Benchmark for Nd(OH)2Cl (P21/m)

Volume
- calculated, r2SCAN: 12.71 Å³/atom
- calculated, PBEsol: 12.13 Å³/atom
- calculated, MACE-MPA-0 (machine-learned potential): 12.83 Å³/atom
- lab: 12.51 Å³/atom (141 K, diffraction)
- lab: 12.58 Å³/atom (diffraction)